Computed values

compound, symmetry, system, method, result, observed
gamma-cuprous iodide, -, -, r2SCAN+rVV10, ρ 5.91 g/cm^3; energy relative to competing phases 26 meV/atom; crystal binding energy relative to isolated atoms 2.96 eV/atom, "density 5.71 g/cm³ (marshite, X-ray density from cell), cohesive energy 2.65 eV per atom"
PtBr2 (platinous bromide), "P21/c, no. 14", -, r2SCAN+D4, calculated band gap 0.8 eV, -
Na5YO4, Immm, -, r2SCAN, ρ 3.12 g/cm^3; energy relative to competing phases 56 meV/atom; crystal binding energy relative to isolated atoms 4.07 eV/atom, -
ordered Hf0.5Ti0.5F4, "Cmmm, no. 65", -, "r2SCAN, of the electrons alone, at long wavelengths", double refraction 0.052; optical refractive index 1.625, -
Zr5Sb3P, "P63/mcm, no. 193", -, r2SCAN, E_form -1.0 eV/atom, -
Li2TiO3 (lithium metatitanate), "Imm2, no. 44", -, r2SCAN, E_form -2.8 eV/atom, "Li2TiO3 (C2/c): formation enthalpy -1671 kJ/mol (298.15 K, National Bureau of Standards selected value)"
LuAs2P3, P21/m, "gap: G0W0, wavelength: 1064, thickness: 500", r2SCAN with independent particles and G0W0's gap, spread in the absorption edge across light polarizations 0.39 eV; photovoltaic efficiency limit for an absorber thickness of 500 nm 12.5 %; high-frequency dielectric constant ε∞ in the independent-particle approximation 12.52, -
SO3 (sulfuric anhydride), "P21/c, no. 14", -, r2SCAN+D4, ρ 2.56 g/cm^3; energy relative to competing phases -198 meV/atom, density 2.42 g/cm³ (asbestos-like form)